DFT results

According to RPBE, Hf2ZrSnO8 in Pmm2 (on the lattice of Hf2ZrTiO8) has a theoretical band gap of 2.84 eV.

According to GGA-PBE, tetragonal lead titanium oxide has a theoretical band gap of 1.75 eV.

In the lab, MgSiN2 (Pna21) shows a bulk modulus of 184 GPa (powder). At the PET-OMat-S (machine-learned potential) level, magnesium silicon nitride (MgSiN₂) in P3m1 shows a bulk modulus B of 145 GPa.

At the r2SCAN+D3(BJ) level, Ge1 Si2 Sn5 in Cm (remark: doubtful: it includes the strain energy of another functional's geometry) shows a formation energy of 0.10 eV atom⁻¹.

According to GGA-PBEsol, C1 Ge1 Sn2 in Cm has a formation energy of 0.58 eV atom⁻¹.

Experiment gives unstrained ZrS2 (CdI2 type, P-3m1) an electronic permittivity of 9.23 (in the basal plane, 298 K, infrared reflectance). Experiment gives unstrained ZrS2 (P-3m1) a refractive index of 3.14 (in the basal plane). At the GGA-PBEsol level, ZrS2 in Pca21 (+0.75% uniaxial strain along [100]) (remark: doubtful) shows an average high-frequency dielectric constant of 13.49 and a directionally averaged long-wavelength refractive index of 3.672.

According to Stillinger-Weber (force field), Hg5S4Se in I-4m2 has an elastic constant C44 of 27.79 GPa, a ν (Hill average) of 0.341, a longitudinal acoustic velocity (polycrystalline average) of 3.490 km/s, an aggregate shear-wave velocity VS of 1.713 km/s and a θD from elastic constants of 194.0 K.

According to GLLB-SC, F2 H4 N2 Sn1 in C2/m (remark: doubtful) has a mh* (harmonic average over directions) of 1.151 mₑ.

As measured, LuOI (P4/nmm) has a volume of 22.80 Å³/atom (293 K, diffraction). At the MACE-MPA-0+D3(BJ) (machine-learned potential) level, lutetium oxide iodide (LuOI) in P4/nmm shows a volume of 21.9 A^3/atom.

At the GGA-PBEsol level, titanium tantalum niobium nitride (TiTaNb₂N₄) in P3m1 shows a volume of 10.2 A^3/atom.

According to rev-vdW-DF2, boron nitride (BN) in Fmm2 (+2.4% strain along [100], no Poisson relaxation) has a lowest zone-center optical phonon frequency (negative if imaginary) of 748.5 cm-1.

As measured, unstrained AlN (wurtzite, P63mc) has a band gap of 6.23 eV (direct). At the LDA level, aluminium nitride (AlN) (-0.5% isotropic strain within the (0001) plane) shows a theoretical smallest direct gap of 4.173 eV.

According to r²SCAN, sodium manganese nitride (Na₂MnN₂) in P3̄m1 has a formation energy of -0.20 eV atom⁻¹.

According to GGA-PBE, scandium chromium indium carbide (ScCrInC) in P6̄m2 (using the ScNbInC cell parameters) has an electronic DOS in a window of about ±0.2 eV centered on the Fermi energy of 0.692 states/eV per atom, a spin polarisation near the Fermi level of 14.33 % and a highest spin moment of any atom of 1.947 Bohr magnetons.

At the GGA-PBE level, Pb6 S5 Te1 in P3m1 shows a conduction-band effective mass of 0.28 mₑ.

At the GGA-PBE level, the Mn-Fe-Pt-Ni compound MnFePtNi₉ in P4mm (strained +4.5% in shear between [001] and [110]) shows a theoretical band gap of 0.00 eV.

According to PET-MAD-S 1.6 (machine-learned potential), Zr5Al2C3 in R-3m has a GH of 98.60 GPa and an E_VRH of 235.4 GPa.

At the GW (G0W0@PBEsol) level, rhombohedral potassium metaniobate (+1% isotropic strain within the (0001) plane) shows a theoretical band gap of 4.24 eV.

At the MACE-MPA-0 (machine-learned potential) level, Y2Si2O7 in P21/m shows a formation energy of -3.38 eV atom⁻¹.

According to MACE-MPA-0 (machine-learned potential), C1 Hf1 N2 Nb2 in P3m1 has a GH of 125.4 GPa, an E_VRH of 331.7 GPa, an elastic constant C11 of 465.2 GPa, an elastic constant C12 of 214.6 GPa, an elastic constant C13 of 249.9 GPa and an elastic constant C33 of 439.8 GPa.

At the PET-OMat-S (machine-learned potential) level, HfZrO4 in P-4m2 (at 3 GPa) shows a lowest zone-center optical phonon frequency (negative if imaginary) of 89.41 cm-1.

At the LDA level, yttrium scandium indium nitride (Y₂ScInN₄) in Cm ([100] axis strained uniaxially by -1.5%) shows a theoretical smallest direct gap of 1.305 eV.

At the PBE+rVV10L level, antifluorite dimagnesium stannide in Fm3̄m shows an electronic DOS in a window of about ±0.2 eV centered on the Fermi energy of 0.103 states/eV per atom.

According to LDA, As1 Cu2 Mn2 Sb1 in P4mm ([001] axis strained uniaxially by +2.4%) (remark: not the ground state) has a magnetization M of 1.21 μ_B/atom.